Calculated properties

| Compound | Symmetry | Case | lab value | Theory | Remark | Result |
|---|---|---|---|---|---|---|
| Sc2Ni2GeSi | P-6m2 | - | - | PBEsol+U | - | volume 14.8 Å³ per atom |
| Cu8PdPt | P4/m | - | - | MACE-MPA-0 (machine-learned potential) | - | bulk modulus 147 GPa |
| titanium vanadium carbide TiVC | Cm | - | - | LAK | - | formation energy -0.57 eV per atom |
| Sr2CdAu intermetallic | Amm2 | - | - | DFT-HSE06 | - | calculated band gap 0.00 eV |
| magnesium cadmium zinc sulfide MgCd3Zn3S7 | R3m | - | - | PBEsol+D3(BJ) | - | electron effective mass 0.16 electron masses |
| C4 Ge2 Pb3 Sn3 | Cm | - | - | r2SCAN+SOC | - | density of states within about 0.4 eV of the Fermi level 0.115 states/eV per atom; energy of mixing from Pb3C2Ge and Sn3C2Ge in the Imm2 structure 4.679 meV/atom |
| calcium magnesium antimonide CaMg2Sb2 | P-3m1 | - | density = 3.95 g/cm³ (Al2CaSi2 type, direct density measurement), a = 4.66, c = 7.58 Å (diffraction) | DFT-r2SCAN | - | density 3.876 g/cm³; mean distance to the nearest neighbour 2.932 Å; lattice constant a 4.660 Å; lattice constant c 7.567 Å; mean distance from Sb to its 7 nearest neighbours 3.038 Å |
| Hg2 Mg2 Se3 Te1 | R3m | (11-20) plane strained biaxially by +2%, remaining dimensions unchanged | - | r2SCAN+SOC | doubtful: the gap is so narrow that the bands may be crossed or inverted | calculated band gap 0.13 eV |
| B1 Ga3 N2 P2 | P-4m2 | - | - | DFT-r2SCAN | - | density 4.794 g/cm³; mean distance to the nearest neighbour 1.993 Å; lattice constant a 3.357 Å; lattice constant c 9.527 Å; mean distance from the Ga site to its first shell of neighbours 1.987 Å |
| BaAg2Ga3 intermetallic | P6/mmm | - | - | DFT-r2SCAN | - | calculated band gap 0.00 eV |
| ordered Mg0.4Zn0.6Te | I4/mmm | - | - | MACE-MPA-0 (machine-learned potential) | - | formation energy -0.44 eV per atom |
| Li2BaCaBi2 intermetallic | P-3m1 | - | - | PET-OMat-S (machine-learned potential) | - | shear modulus (Hill average) 23.06 GPa; Young's modulus (Hill average) 54.57 GPa; elastic constant C11 64.78 GPa; elastic constant C12 11.97 GPa; elastic constant C13 14.01 GPa; elastic constant C33 50.19 GPa |
| Ga2 In3 P4 Sb1 | R3m | - | - | DFT-PBEsol | - | formation energy -0.17 eV per atom |
| Nb2SbAu9 | P-3m1 | - | - | DFT-r2SCAN | doubtful: a missing or small moment may come from starting with too little spin, or none; without LO-TO splitting | highest zone-center phonon 176 cm⁻¹ |
| C1 Nb1 Sn1 W1 | P-3m1 | - | - | r2SCAN+SOC | - | formation energy -0.09 eV per atom |
| Br4 I1 In4 Tl1 | Imm2 | - | - | DFT-PBEsol | doubtful | hole mass (harmonic mean over directions) 0.246 m_e |
| B2 Ga1 In1 N4 | I-42m | -1.6% uniaxial strain parallel to [001] | - | PBEsol on HSE06 bands with spin–orbit coupling | - | electron mobility at 300 K (mean over directions) 553.3 cm²/(V s); electron mobility at 300 K (along the stress) 554.6 cm²/(V s); electron mobility at 300 K (across the stress, on average) 552.7 cm²/(V s); hole mobility at 300 K (mean over directions) 93.24 cm²/(V s); hole mobility at 300 K (along the stress) 91.82 cm²/(V s); hole mobility at 300 K (across the stress, on average) 93.95 cm²/(V s) |
| MgMoSe4 | C2/c | +3% biaxial strain in the (010) plane, other dimensions held | - | rVV10 | - | density of states within about 0.4 eV of the Fermi level 0.350 states/eV per atom; energy relative to the unstrained cell 11.79 meV/atom; mean in-plane stress, positive in tension 2.334 GPa |
| lithium indium aluminum telluride Li3InAl2Te6 | I-4 | - | - | DFT-PBEsol | - | elastic constant C13 24.89 GPa; elastic constant C33 39.56 GPa; elastic constant C44 17.16 GPa; Poisson's ratio (Hill average) 0.319; longitudinal speed of sound in a polycrystal 3.183 km/s; transverse speed of sound in a polycrystal 1.642 km/s |
| TaNbSn | I4mm | - | - | PET-OMat-S (machine-learned potential) | - | bulk modulus 153 GPa |
| CdHg2ZnS4 | Cm | - | - | MACE-MPA-0 (machine-learned potential) | - | formation energy -0.42 eV per atom |
| SrZn3Ag2 intermetallic | P6/mmm | - | - | AM05 | - | calculated band gap 0.00 eV |
| Cs4 Cu1 K1 O2 Te1 | P4/mmm | - | - | DFT (LDA) | doubtful | hole mass (harmonic mean over directions) 2.039 m_e |
| rubidium copper sulfide RbCu3S2 | C2/m | - | - | BEEF-vdW | - | calculated band gap 0.52 eV |
| Bi1 In2 La1 S1 Te3 | Pm | - | - | r2SCAN+SOC | - | volume 34.7 Å³ per atom |
| YSc2Ga2N5 | R-3m | - | - | DFT-PBEsol | - | electron effective mass 0.39 electron masses |
| WO3 | P21/c | - | WO3 (P4/nmm): volume = 13.83 Å³/atom (diffraction) | DFT-HSE06 | - | volume 13.7 Å³ per atom |
| ordered Mg0.5Hg0.5S | R-3m | - | - | evGW0@PBEsol | - | calculated smallest direct gap 3.539 eV |
| Sc2SiTe | R-3m | - | - | HSE03+SOC | - | density of states within about 0.2 eV of the Fermi level 0.134 states/eV per atom |
| C1 Ge2 Si2 Zr1 | Imm2 | ε_biax = +1.5% in the (100) plane | - | DFT-PBEsol | without LO-TO splitting | highest zone-center phonon 813 cm⁻¹ |
| scandium zirconium mercury nitride ScZr2HgN | P4/mmm | - | - | rev-vdW-DF2 | - | formation energy -1.04 eV per atom |
| ordered In0.5Ga0.5N | P3m1 | -1% uniaxial strain parallel to [0001] | - | r2SCAN-L | - | energy relative to the unstrained cell 1.231 meV/atom; uniaxial stress, positive in tension -2.570 GPa |